When orthorhombic ordered Mg0.5Zn0.5HfO3 [Pmc21, no. 26] is calculated with GGA-PBE, the theoretical smallest direct gap is 3.539 eV.
When tetragonal aluminum phosphate [I-4, no. 82] is calculated with HSE06@PBE, the theoretical smallest direct gap is 7.668 eV.
We ran GGA-PBEsol on monoclinic ordered Sc0.5Al0.5N [Cm, no. 8] ((010) biaxial strain, ε = -1.5%) and found that its theoretical smallest direct gap is 3.262 eV.
We ran GGA-PBE on orthorhombic ordered Hf0.25Zr0.75O2 [Amm2, no. 38] ((010) biaxial strain, ε = -1%) and found that its theoretical smallest direct gap is 4.109 eV.
We ran HSE06@PBE on tetragonal ordered Hf0.25Zr0.75S2 [P-42m, no. 111] (at 3 GPa) and found that its theoretical smallest direct gap is 2.063 eV.
When orthorhombic GeS [Pnma] (+2.4% biaxial strain in the (100) plane) is calculated with revPBE, the theoretical smallest direct gap is 1.520 eV. Measurements on unstrained GeS (Pnma) find a smallest direct gap of 1.6 eV (single crystal, room-temperature absorption).
When monoclinic ordered In0.5Al0.5N [C2, no. 5] (in the GaAlN2 lattice) is calculated with HSE06@PBE, the theoretical smallest direct gap is 3.112 eV. Experimentally, In0.5Al0.5N (alloy, wurtzite, P63mc) has an optical gap of 2.56 eV (film, sputtered on sapphire, degenerate n-type 10^20-10^21 cm-3, Burstein-Moss shifted).
When orthorhombic InAuCs2Cl6 [Pmn21, no. 31] (at 4 GPa) is calculated with HSE06@PBE, the theoretical smallest direct gap is 2.180 eV.
We ran GGA-PBEsol on tetragonal ordered Ba0.5Ca0.5TiO3 [I-42m, no. 121] ((100) biaxial strain, ε = +2.4%) and found that its theoretical smallest direct gap is 1.993 eV.
We ran HSE06@PBE on orthorhombic germanium dioxide [C2221, no. 20] ((001) biaxial strain, ε = +2%) and found that its theoretical smallest direct gap is 5.301 eV. Experiment gives unstrained GeO2 (rutile, P42/mnm) a band gap of 4.68 eV (10 K, optical absorption).
We ran HSEsol on orthorhombic Mg6SiSnGe [Imm2, no. 44] (remark: doubtful: the step to a band edge, which was taken from another method's bands, may not hold here) and found that its theoretical smallest direct gap is 0.598 eV.
When Pb2ZrHfO6 [P4/mmm] (on the lattice of Pb2ZrTiO6) is calculated with AM05, the theoretical smallest direct gap is 2.350 eV.
When BeZnO2 [P3m1] (+0.75% biaxial strain in the (0001) plane) is calculated with PBE0@PBE, the theoretical smallest direct gap is 4.724 eV.
When InGaO3 [P63/mmc] is calculated with LDA, the theoretical smallest direct gap is 2.007 eV. When InGaO3 (β-Ga2O3 type, C2/m) is measured, the band gap is 3.3 eV (approximate).
When tetragonal ordered InP0.2As0.8 [I-4m2, no. 119] (uniaxial [110] strain of +3%, laterally clamped) is calculated with HSE, the theoretical smallest direct gap is 0.293 eV.
When tetragonal ordered AlSb0.5As0.5 [P-4m2, no. 115] is calculated with PBE0, the theoretical smallest direct gap is 1.966 eV.
We ran PBE0@PBE on rhombohedral ordered Cs0.5K0.5F [R-3m, no. 166] (at 2 GPa) and found that its theoretical smallest direct gap is 8.985 eV.
When zinc-blende beryllium selenide is calculated with HSE, the theoretical smallest direct gap is 5.526 eV. Experimentally, it has a smallest direct gap of 5.5 eV (zincblende, direct gap at zone centre).
When rhombohedral ordered Sr0.5Ca0.5F2 [R-3m, no. 166] is calculated with HSE06@PBE, the theoretical smallest direct gap is 9.346 eV.
When orthorhombic BC2N [P2221, no. 17] (uniaxial [001] strain of +2%, laterally clamped) is calculated with HSE06@PBE, the theoretical smallest direct gap is 3.519 eV.
We ran HSE on YGa2AlO6 [Cm] and found that its theoretical smallest direct gap is 4.782 eV.
When orthorhombic AgLiS2 [Pnnm, no. 58] (+1.5% [001] uniaxial strain) is calculated with PBE0, the theoretical smallest direct gap is 2.203 eV.
We ran GGA-PBE on SiGe [Pmm2] (+2.4% biaxial strain in the (001) plane, other dimensions held) and found that its theoretical smallest direct gap is 0.527 eV.
We ran HSE06@PBE on trigonal ordered InSe0.75S0.25 [P3m1, no. 156] (+0.5% [1-100] uniaxial strain) and found that its theoretical smallest direct gap is 0.988 eV.